Q: What does r²SCAN+rVV10 give for YZnAsO [No. 129]?
A: The volume is 17.0 Å³ per atom.

Q: What does r²SCAN give for NaNi₅O₆ [No. 12]?
A: The volume is 9.2 Å³ per atom.

Experiment gives CuGaS2 (I-42d) a volume of 18.75 Å³/atom (diffraction).
Q: What does r²SCAN+rVV10 give for CuAu-ordered CuGaS₂?
A: The volume is 18.4 Å³ per atom.

Task: estimate the r²SCAN+rVV10 result for TlAgCdSe₂ [No. 62].
Answer: volume 26.6 Å³ per atom

Task: estimate the PBE result for LiSrAuGe [No. 216].
Answer: volume 21.4 Å³ per atom

Q: What does r²SCAN give for Re₄CoAl₃ [No. 123]?
A: The volume is 13.6 Å³ per atom.

Task: estimate the r²SCAN+rVV10 result for NaCuFe₂S₄ [No. 8].
Answer: volume 21.3 Å³ per atom

Q: What does r²SCAN+rVV10 give for K₂Pt₃O₈ [No. 166] (spin polarization neglected)?
A: The volume is 14.9 Å³ per atom.

Task: estimate the PBEsol result for Pd₃H₂ [No. 164].
Answer: volume 9.7 Å³ per atom

Q: What does r²SCAN give for Ti4Nb5Cu [R-3m]?
A: The volume is 16.9 Å³ per atom.

Q: What does r²SCAN+rVV10 give for TlC19F5 [P3]?
A: The volume is 10.8 Å³ per atom.

Q: What does r²SCAN+rVV10 give for YCuOSe [P4mm]?
A: The volume is 16.4 Å³ per atom.

Q: What does r²SCAN+rVV10 give for Ti2Te3 [P-3m1]?
A: The volume is 26.8 Å³ per atom.

Q: What does PBE give for Sr₃Fe₄O₈Cl₂ [No. 148]?
A: The volume is 17.6 Å³ per atom.

Task: estimate the r²SCAN result for ScPaF₈ [No. 124].
Answer: volume 12.1 Å³ per atom

Q: What does PBEsol give for Li₃Sb₅O₁₃ [No. 146]?
A: The volume is 13.0 Å³ per atom.

Task: estimate the r²SCAN result for K₇Gd₄Cu₄Mo₈O₄₀ [No. 1].
Answer: volume 15.6 Å³ per atom

Task: estimate the r²SCAN result for Ag₂P₂O₇ [No. 12].
Answer: volume 14.4 Å³ per atom

Q: What does r²SCAN give for NiRuF₈ [No. 12]?
A: The volume is 12.2 Å³ per atom.

Q: What does PBE give for NbCo3B4 [P63/m]?
A: The volume is 8.8 Å³ per atom.

In the lab, LuIr (Pm-3m) shows a volume of 18.46 Å³/atom (diffraction).
Q: What does r²SCAN give for LuIr [No. 225]?
A: The volume is 21.1 Å³ per atom.

Q: What does r²SCAN+rVV10 give for Rb2Tl8S5 [C2]?
A: The volume is 30.0 Å³ per atom.

Q: What does r²SCAN give for NaCa₃TiO₅ [No. 12]?
A: The volume is 12.7 Å³ per atom.

Q: What does r²SCAN+D4 give for HfMoO₄(TeO₃) [No. 2]?
A: The volume is 16.2 Å³ per atom.